MoSSe [Cm, no. 8]
functional: PBE+D3(BJ)
calculated largest Eg near the Fermi energy: 0.727 eV
calculated E_LUMO − E_HOMO: 0.727 eV
lab value: MoSSe (Janus 1H monolayer, P3m1): optical gap = 1.75 eV (monolayer, 77 K, photoluminescence)

NaTl-type LiZn [Fd-3m], (111) surface, 10.5 Å film
functional: DFT-PBE
electron work function: 3.97 eV

MgZnO2 [Cm], neutral Zn vacancy (site 1 of 4), 32-atom cell, from the pure elements
functional: SevenNet-0 (machine-learned potential)
formation energy E_f: 5.49 eV

tetrataenite (NiFe), (1 1 0) surface, film 8.7 angstroms in thickness
functional: WC
total magnetic moment per atom: 1.68 μ_B/atom

SiO2 [Pna21], (100) surface, 12.7 Å film
functional: PBE+D3(BJ)
electron affinity: 4.50 eV
lab value: SiO2 (amorphous): electron affinity = 0.9 eV (298 K)

Bi3SbSe3Te3 [Pm, no. 6], two-dimensional crystal, number of layers: 2
functional: DFT (LDA)
reciprocal of the direction-averaged inverse hole effective mass: 0.277 m_0

Ba2SnPbHf4O12 [Pmm2]
functional: revPBE
remark: doubtful: it includes the strain energy of another functional's geometry
ΔEf: -2.80 eV/atom

SnSSe [Cm, no. 8], two-dimensional crystal, number of layers: 2
functional: r²SCAN+D3(BJ)
remark: doubtful
electron affinity: 5.22 eV

WMo [Cmmm, no. 65], (0 1 0) surface, film 8.9 angstroms in thickness
functional: r²SCAN+SOC
electron work function: 4.79 eV

Ge4SnSiN8 [Pm, no. 6]
functional: DFT-PBE
remark: doubtful
reciprocal of the direction-averaged inverse hole effective mass: 4.591 m_0

WMoTe4 [Pm], neutral W-on-Te antisite (site 6 of 8), 24-atom cell
functional: rVV10
average DOS within approximately ±0.4 eV of the Fermi level: 0.362 states/eV per atom

Al2AsP [P-4m2, no. 115], aluminum-site gallium (GaAl), 1 out of 16
functional: MACE-MPA-0 (machine-learned potential)
energy of substitution: 0.35 eV

RuNiSi4 [C2/m, no. 12], (1 0 0) surface, film 6.2 angstroms in thickness
functional: DFT-PBEsol
average DOS within approximately ±0.2 eV of the Fermi level: 0.451 states/eV per atom

TaSnSe4 [P2/m], sheet, 1 layer
functional: PET-OMat-S (machine-learned potential)
remark: doubtful: it includes the strain energy of another functional's geometry
ΔEf: -0.56 eV/atom

HfZr2TiO8 [I-4, no. 82], titanium-site iron (FeTi), 1 out of 4
functional: DFT-PBEsol
energy of substitution: 7.32 eV

Mn3CuN [R-3m, no. 166]
functional: AM05
remark: not the ground state
total magnetic moment per atom: 1.03 μ_B/atom